Li3AcAs2 [P-3m1] / PBEsol (remark: without LO-TO splitting) / highest optical phonon frequency at Γ 397 cm^-1
Rb2TeCl4Br2 [I4/mmm, No. 139], +1.6% uniaxial deformation along [110] / r2SCAN / volume per atom 32.3 Å³ per atom
WNi7 [P-6m2], +3% uniaxial strain along [1-100] / PBEsol / D(E) averaged from about 0.2 eV below to about 0.2 eV above E_F 1.010 states/eV per atom / strain energy E_s 8.146 meV per atom / axial stress under uniaxial loading (tensile positive) 7.946 GPa
Mg3BN3 [P4/mmm, No. 123], +2% equibiaxial strain in (001) / MACE-MPA-0 (machine-learned potential) / strain energy E_s 5.242 meV per atom / average in-plane stress (tensile positive) 3.781 GPa
PuGe2 [P6/mmm, No. 191] / MACE-MPA-0 (machine-learned potential) (remark: not the ground state) / compression modulus 86 GPa
WTa2Si2C5 [P3m1, No. 156] / HSE06 / D(E) averaged from about 0.4 eV below to about 0.4 eV above E_F 0.272 states/eV per atom
Ni2PdPtMn2 [P4/mmm, No. 123], external pressure of 4 GPa / PBEsol / D(E) averaged from about 0.2 eV below to about 0.2 eV above E_F 1.085 states/eV per atom / spin polarization P close to the Fermi level -11.84 % / largest local magnetic moment (spin contribution) 3.508 μ_B
C14H24Si2 [C2/m], at 2 GPa / r²SCAN+D3(BJ) (remark: doubtful) / m_e* 1.75 m_e
half-Heusler NiTiGe, +2.4% uniaxial deformation along [111] / HSE06 / a-axis length 5.629 angstrom / calculated density 6.675 g cm⁻³ / average nearest-neighbour interatomic distance 2.425 angstrom / shortest Ni–X distance (X in the first shell) 2.424 angstrom / longest Ni–X distance (X = first-shell neighbor) 2.479 angstrom / mean transverse strain ε_trans -0.534 % [observed: unstrained NiTiGe (NiTiSi type, Pnma): density = 7.11 g/cm³ (293 K, X-ray density, X-ray diffraction)]
ordered Hf1.5Ti0.5Pt3 [Amm2, No. 38], +1% biaxial strain parallel to (001), zero out-of-plane strain / mBEEF / D(E) averaged from about 0.2 eV below to about 0.2 eV above E_F 0.479 states/eV per atom
C20H14N2S6 [P21/c, No. 14], external pressure of 1.5 GPa / r²SCAN+D3(BJ)-ATM / volume per atom 10.7 Å³ per atom [observed: C20H14N2S6 (P21/c) at ambient pressure: volume = 12.11 Å³/atom (271 K, diffraction)]
NbScBa2O6 [Amm2, No. 38], -1.5% equibiaxial strain in (010) / PBEsol (remark: doubtful) / hole conductivity effective mass (directional harmonic mean) 0.823 m_e